First-principles data

* AlPtMo₃Nb₃ (space group No. 146): PET-OMAD-S (machine-learned potential) (remark: without LO-TO splitting) highest zone-center phonon 313 cm⁻¹
* wurtzite GaAs, +3.6% axial strain along [0001] at fixed cross-section: Tersoff (force field) (remark: without LO-TO splitting) highest zone-center phonon 334 cm⁻¹; vs experiment: GaAs (P63mc): highest zone-centre phonon = 267 cm⁻¹ (nanostructure, Raman scattering at room temperature)
* ordered Ga₀.₅Al₀.₅N (space group No. 166): rev-vdW-DF2 (remark: without LO-TO splitting) highest zone-center phonon 670 cm⁻¹
* WMoReSe₉ (space group No. 156): PBE (remark: without LO-TO splitting) highest zone-center phonon 276 cm⁻¹
* HfTiN2 (space group P4/mmm): PBE (remark: without LO-TO splitting) highest zone-center phonon 543 cm⁻¹
* CuAu-I ordered InGaAs2 (space group P-4m2): PBE (remark: without LO-TO splitting) highest zone-center phonon 224 cm⁻¹
* Al₂Mg₃N₄ (space group No. 15), (010) biaxial strain, ε = -0.75%: PBEsol (remark: without LO-TO splitting) highest zone-center phonon 793 cm⁻¹
* HgZnSeTe (space group Pmm2): PBE (remark: without LO-TO splitting) highest zone-center phonon 171 cm⁻¹